Calculated properties

We ran SevenNet-l3i5 (machine-learned potential) on M′-NdTaO4 and found that its volume is 14 Å³ per atom. When NdTaO4 (C2/c) is measured, the volume is 13.12 Å³/atom (diffraction).

We ran PBEsol on TaNb5N6 [P-6] and found that its volume is 11 Å³ per atom.